Computed values

Compound, Space group, experimental value, Functional, Remark, Result
Heusler Ni₂TiGa, -, -, revTPSS, -, spin moment per Ni atom 0.00 μB; spin moment per Ti atom 0.00 μB
cubic praseodymium dihydride, -, formation enthalpy = -208 kJ/mol, DFT (PBEsol), -, formation energy from the elements -0.67 eV/atom
aluminum chloride, C2/m, volume = 22.09 Å³/atom (diffraction), hybrid DFT (HSE06), -, atomic volume 26.0 A^3/atom
Co₃Al₂Si₃O₁₂, Ia-3d, -, revPBE+D3, D3 may have made this false; in its own antiferromagnetic order, net magnetization 0.00 Bohr magnetons per atom
Na₂ZnSn₂S₆, Fdd2, "volume = 25.28 Å³/atom (293 K, diffraction)", AM05, -, atomic volume 26.0 A^3/atom
zircon-type ytterbium orthovanadate, -, highest zone-centre phonon = 898 cm⁻¹ (Raman), BLYP, without LO-TO splitting, highest Γ-point phonon frequency 846 cm^-1
Li2MoO3(TeO3), P21/c, -, r²SCAN+D4, -, lattice constant a 5.361 Å; cell parameter along the b axis 12.973 Å; cell parameter along the c axis 8.399 Å; interaxial angle β 124.57 degrees
PbCl2-type thorium disulfide, -, formation enthalpy = -626.3 kJ/mol (298 K), BEEF-vdW, -, formation energy from the elements -2.05 eV/atom